First-principles data

We ran r²SCAN on the (0 0 1) surface plane of orthorhombic PtSn4 [Ccce, #68] (6.5-Å-thick slab) and found that its work function φ is 4.33 eV. When PtSn4 (orthorhombic PtSn4, Ccce) is measured, the work function is 4.7 eV (film, (010) face, photoemission secondary electron cut-off).

When a Sb dopant on a Sn site in cubic ordered Sn0.375Si0.125Ge0.5 [P-43m, #215] (1/12 substitution) is calculated with LDA, the length of lattice vector a is 5.932 Å, the average bond length at the dopant site (4 nearest neighbors) is 2.657 Å and the relative change in volume per atom is 0.844 %.